Compound & Space group & Case & Theory & Remark & Result & measured \\
\hline
Sr2NaO6I & Fm-3m & - & r2SCAN meta-GGA & - & max. Γ phonon freq. (computed cell) 774.8 1/cm & - \\
M'-TaGdO4 & - & [010]–[100] shear strain: +1.5% & PBEsol+U & - & magnetic moment per atom 1.17 μ_B/atom & unstrained TaGdO4 (C2/c): saturation moment per atom = 1.147 μB (powder, saturating magnetisation at 2 K and 9 T) \\
BeMgCd2Te3Se & Cm & - & DFT (PBEsol) & - & electron effective mass 0.13 mₑ & - \\
InTlK2Br4 & P2/m & - & DFT (PBEsol) & - & Debye temperature (elastic) 134.1 K & - \\
Ga3AlP3N & R3m & - & DFT (PBEsol) & without LO-TO splitting & highest phonon wavenumber at q = 0 (without LO–TO splitting) 573 1/cm & - \\
PtSrBa & I4mm & - & PET-MAD-S 1.6 (machine-learned potential) & - & ΔEf -0.66 eV/atom & - \\
SnSrO3 & R-3 & - & r²SCAN+rVV10 & - & ΔEf -2.50 eV/atom & - \\
Co2IrTi3 & P4/mmm & - & PBEsol+DMFT & - & maximum dynamically screened moment of a d shell in the paramagnetic state 0.471 μB; largest instantaneous d-electron local moment 1.626 μB; mass enhancement m*/m 1.526 & - \\
PbSr3Se4 & P4/mmm & -0.5% (001) biaxial strain & r2SCAN meta-GGA & without LO-TO splitting & highest phonon wavenumber at q = 0 (without LO–TO splitting) 157 1/cm & - \\
Zr4B2TeSe & P-6m2 & - & WC & doubtful: it includes the strain energy of another functional's geometry & ΔEf -1.04 eV/atom & - \\
MgBa2H6 & P-3m1 & - & DFT (PBEsol) & - & arithmetic mean of the Voigt and Reuss shear moduli 34.54 GPa; E_VRH 81.61 GPa; elastic constant C11 91.32 GPa; elastic constant C12 15.46 GPa; elastic constant C13 21.69 GPa & - \\
ordered ZnS0.75Se0.25 & Amm2 & - & DD-RSH-CAM & - & calculated VBM–CBM gap 3.55 eV & - \\